{"compound": "La₁₁Ni₄In₉", "space_group": "#65", "system": "+2.25% shear strain between [001] and [010]", "method": "r²SCAN+SOC", "calculated band-gap energy [eV]": 0.0}
{"compound": "BaVS₃ (barium vanadium sulfide)", "space_group": "#194", "method": "HSE03", "calculated band-gap energy [eV]": 0.0}
{"compound": "KBe₂BO₃F₂", "space_group": "#155", "system": "+1.6% uniaxial strain along [11-20], other dimensions held", "method": "PBE", "calculated band-gap energy [eV]": 6.2, "experiment": "unstrained KBe2BO3F2 (R32): optical gap = 8.43 eV (UV absorption edge)"}
{"compound": "CaMnF₄", "space_group": "#140", "system": "-2.4% biaxial strain in the (001) plane", "method": "PBEsol+U", "calculated band-gap energy [eV]": 3.8}
{"compound": "AsSbSTe2", "system": "sheet", "method": "PBEsol", "calculated band-gap energy [eV]": 0.4}
{"compound": "LaOBiS2", "space_group": "P4/nmm", "system": "+1.5% uniaxial strain along [110], other dimensions held", "method": "HSE06@PBE", "calculated band-gap energy [eV]": 1.3, "experiment": "LaOBiS2 (P4/nmm): optical gap = 1.0 eV (from a Tauc plot that assumes a direct transition, at an unstated temperature, by diffuse reflectance, on a powder)"}
{"compound": "PbSrCuO3", "space_group": "Imm2", "system": "on the lattice of BaSrCuO3", "method": "LDA", "calculated band-gap energy [eV]": 0.0}
{"compound": "Sc₆ZnInC₂", "space_group": "#123", "method": "PBEsol", "calculated band-gap energy [eV]": 0.0}
{"compound": "AlNbO₄ (aluminium niobate)", "space_group": "#30", "method": "HSE03", "calculated band-gap energy [eV]": 4.4}
{"compound": "GaAlO₃", "space_group": "#8", "method": "GLLB-SC", "calculated band-gap energy [eV]": 5.6, "experiment": "GaAlO3 (alloy, R-3c): band gap = 6.45 eV (film, XPS energy-loss onset)"}
{"compound": "KCaZrTaO₆", "space_group": "#216", "method": "HSE06@PBE", "calculated band-gap energy [eV]": 4.6}
{"compound": "SiGe₃O₈", "space_group": "#71", "system": "+1.5% biaxial strain in the (001) plane", "method": "GLLB-SC", "calculated band-gap energy [eV]": 3.9}
{"compound": "Cs₂PbS₃", "space_group": "#63", "method": "r2SCAN", "calculated band-gap energy [eV]": 0.8}
{"compound": "rutile germanium oxide", "system": "at 2.5 GPa", "method": "HSE06@PBE", "calculated band-gap energy [eV]": 3.6, "experiment": "GeO2 (rutile, P42/mnm) at ambient pressure: band gap = 4.68 eV"}
{"compound": "Sr₂TiSnO₆", "space_group": "#225", "method": "PBEsol", "calculated band-gap energy [eV]": 3.2}
{"compound": "TiSiO4", "space_group": "Cmmm", "system": "-0.75% biaxial strain in the (001) plane", "method": "PBEsol", "calculated band-gap energy [eV]": 1.0}
{"compound": "TiMoCN", "space_group": "#156", "method": "rev-vdW-DF2", "calculated band-gap energy [eV]": 0.0}
{"compound": "Y3Sc2InSb6", "space_group": "P3m1", "method": "LDA", "calculated band-gap energy [eV]": 0.0}
{"compound": "CoPtPdMn", "space_group": "Pmmm", "system": "-2.4% uniaxial strain along [010], other dimensions held", "method": "LDA", "calculated band-gap energy [eV]": 0.0}
{"compound": "WTiO₄", "space_group": "#31", "system": "+1.2% shear strain between [010] and [001]", "method": "r2SCAN", "calculated band-gap energy [eV]": 0.0}
{"compound": "In₆WO₁₂", "space_group": "#148", "system": "+1% uniaxial strain along [11-20]", "method": "HSE06@PBE", "calculated band-gap energy [eV]": 3.6}
{"compound": "InGa₃O₆", "space_group": "#146", "system": "-1.5% uniaxial strain along [0001]", "method": "HSE06@PBE", "calculated band-gap energy [eV]": 3.8, "experiment": "(In0.25Ga0.75)2O3 (alloy): band gap = 4.55 eV (PLD film)"}
{"compound": "Ta2O5", "space_group": "I4/mmm", "method": "HSE06@PBE", "calculated band-gap energy [eV]": 3.4, "experiment": "Ta2O5 (phase not stated): band gap = 3.9 eV"}
{"compound": "B₄Al₂N₅P", "space_group": "#156", "method": "HSEsol", "calculated band-gap energy [eV]": 0.0}